r²SCAN gives tetragonal Al$_{2}$BaO$_{6}$Sn (No. 123) an a-axis length of 3.801 Å, a length of lattice vector c of 7.379 Å, a density ρ of 6.323 g cm⁻³ and a mean nearest-neighbour (NN) spacing of 2.005 Å.
PET-OMat-S (machine-learned potential) gives PbGe3Se4 (Cm) a bulk elastic modulus of 32 GPa.
When B2Ta (P6/mmm) is measured, the formation enthalpy is -209.2 kJ/mol (298 K). GGA-PBEsol predicts that AlB2-type B$_{2}$Ta has a formation energy of -0.70 eV/atom.
GFN1-xTB (tight binding) gives rhombohedral C$_{2}$N$_{2}$Ti$_{3}$V (No. 166) a G$_{H}$ of 115.7 GPa, a Hill-averaged Young's modulus of 300.0 GPa, an elastic stiffness constant C$_{11}$ of 419.4 GPa, an elastic stiffness constant C$_{12}$ of 197.0 GPa, an elastic stiffness constant C$_{13}$ of 151.0 GPa and an elastic stiffness constant C$_{33}$ of 381.1 GPa.
As measured, unstrained CSi (3C, F-43m) has a smallest direct gap of 6.0 eV (298 K). GW (G₀W₀@PBE) predicts that 6H-CSi (No. 186) (+1.5% biaxial strain in the (0001) plane, other dimensions held) has a computed smallest direct gap of 4.040 eV.
SevenNet-l3i5 (machine-learned potential) predicts that hexagonal CdGa$_{2}$O$_{6}$Sn (No. 187) has a cell volume per atom of 13.2 Å3/atom.
GGA-PBE predicts that cubic CCu$_{2}$V$_{4}$ (No. 227) has a cell volume per atom of 11.9 Å3/atom.
In experiments on unstrained Cs2O (R-3m), the smallest direct gap is 2.2 eV (powder, 4.2 K, optical absorption). HSE06@PBE gives anti-CdCl2-type Cs$_{2}$O (-0.75% biaxial strain in the (0001) plane) a computed smallest direct gap of 2.956 eV.
GGA-PBE predicts that rhombohedral C$_{3}$Si$_{5}$ (No. 160) has an electronic density of states near the Fermi level (within about 0.2 eV) of 0.199 states/eV per atom.
HSE gives orthorhombic NbO$_{8}$TiV$_{2}$ (No. 65) a magnetic moment of 0.25 μ_B/atom.
DFT-LDA gives SiGe (P3m1) an elastic stiffness constant C$_{33}$ of 202.7 GPa and an elastic stiffness constant C$_{44}$ of 47.82 GPa.
GGA-PBEsol gives rhombohedral Li$_{2}$Na$_{2}$OSe (No. 160) a lowest zone-centre optic mode frequency (negative when imaginary) of -83.90 cm-1 and a one-third of the trace of the high-frequency dielectric tensor of 3.961.
GGA-PBEsol predicts that rhombohedral ordered InAs$_{0.5}$Sb$_{0.5}$ (No. 160) has a formation energy of -0.11 eV/atom.
GGA-PBE predicts that Sn2SSe (R-3m) has a G$_{H}$ of 30.33 GPa, a Hill-averaged Young's modulus of 75.81 GPa, an elastic stiffness constant C$_{11}$ of 88.87 GPa, an elastic stiffness constant C$_{12}$ of 25.91 GPa, an elastic stiffness constant C$_{13}$ of 37.18 GPa and an elastic stiffness constant C$_{33}$ of 76.14 GPa.
GLLB-SC predicts that monoclinic AsLi$_{2}$PS$_{6}$ (No. 8) (+1% biaxial strain in the (100) plane) has a computed smallest direct gap of 3.114 eV.
GFN1-xTB (tight binding) predicts that monoclinic ordered AlP$_{0.75}$As$_{0.25}$ (No. 8) has a lowest zone-centre optic mode frequency (negative when imaginary) of 72.76 cm-1.
GGA-PBEsol predicts that hexagonal MnTe (No. 194) (-0.5% biaxial strain in the (0001) plane) has a magnetic moment of 0.00 μ_B/atom.
GGA-PBE predicts that orthorhombic As$_{2}$CrP$_{4}$V$_{7}$ (No. 63) has a magnetic moment of 0.00 μ_B/atom.
r2SCAN+rVV10 predicts that Ba4FeNiO8 (Pc) (remark: doubtful: it includes the strain energy of another functional's geometry) has a formation energy of -2.31 eV/atom.
GGA-PBEsol gives RuRhAl (P3m1) (on the lattice of CoRhAl) a mean nearest-neighbour (NN) spacing of 2.498 Å and an average distance from the Ru site to its 12 nearest neighbors of 2.623 Å.
LAK predicts that trigonal GeNiS$_{2}$ (No. 164) has a computed band gap of 0.00 eV.
PBEsol0 gives trigonal CeO$_{3}$Sr (No. 156) (-3% biaxial strain in the (0001) plane) a computed smallest direct gap of 4.436 eV.
GGA-PBE gives tetragonal PbTe$_{2}$Zn (No. 140) (at 8 GPa) a volume strain ε$_{V}$ of -13.26 %.
DFT-LDA gives monoclinic Cu$_{2}$InO$_{4}$Sc (No. 12) (-1.5% biaxial strain in the (010) plane) a cell volume per atom of 12.7 Å3/atom.